DFT results

Compound & Space group & Case & Functional & Computed band gap [eV] & experimental value \\
\hline
Fe$_{3}$Ni & Fm-3m & at 6 GPa & DFT (LDA) & 0.00 & - \\
face-centered cubic Pt & - & at 3 GPa & SCAN & 0.00 & Pt (Fm-3m) at ambient pressure: band gap 0 eV (a metal, no gap) \\
In3Se2S & Cm & +1% biaxial strain in the (100) plane & PBE+D3(BJ) & 0.42 & - \\
NbNO & I4$_{1}$md & at 8 GPa & PBE0@PBE & 3.01 & NbNO (P21/c): band gap 2.1 eV (film) \\